DFT results

1. TiTa₄O₅ (C2/m, monoclinic): GGA-PBE mean atomic volume 11.8 Å³/atom
2. NiFeO(PO4) (C2/c), transition: Néel: PBE force theorem, mean field mean-field Néel temperature from the magnetic force theorem 770 K
3. ScAlO3 perovskite (Pnma): the RPA on formation and cohesion (on PBEsol's orbitals) energy of formation from the elements within the RPA -3.55 eV per atom, RPA atomization energy per atom 6.36 eV per atom
4. Li₂CdSiS₄ (Pna2₁, orthorhombic): HSEsol calculated direct band gap 4.13 eV, crystal density 2.88 g/cm^3, energy above the lowest-energy combination of other phases -31 meV atom⁻¹; vs experiment: Li2CdSiS4 (Pmn21): band gap = 3.76 eV; Li2CdSiS4 (orthorhombic, Pmn21): density = 2.88 g/cm³ (X-ray density)
5. BaLu2O4 (Cmcm): HSE06 hybrid DFT calculated VBM–CBM gap 4.42 eV
6. Li₅NCl₂ (Immm, orthorhombic): DD-r2SCANH E_g^dir − E_g (DD-r2SCANH) 0.24 eV
7. Eu₂PO₃N (P3̄m1, trigonal): r2SCAN+rVV10 maximum local magnetic moment 6.83 μ_B, magnetic polarization J 1.64 T, magnitude of the spin polarisation of the Fermi-level density of states 100 %, energy of the lowest non-ferromagnetic order relative to the ferromagnetic state 8 meV per magnetic atom
8. EuAuSi (P6₃/mmc, hexagonal): r2SCAN meta-GGA maximum local magnetic moment 6.77 μ_B, magnetic polarization J 0.00 T, magnitude of the spin polarisation of the Fermi-level density of states 0.0 %, energy of the lowest non-ferromagnetic order relative to the ferromagnetic state -5 meV per magnetic atom
9. Rb₂MoO₄ (Fd3̄m, cubic): HSE06 hybrid DFT calculated direct band gap 6.17 eV
10. anti-K2NiF4-type Ca₄As₂O: GGA-PBE mean atomic volume 23.0 Å³/atom
11. K₂Be₂O₃ (I2₁3, cubic): HSE06 hybrid DFT calculated VBM–CBM gap 4.27 eV
12. Li₄(PO₄)F (Cc, monoclinic): r2SCAN meta-GGA magnetization M 0.00 Bohr magnetons per atom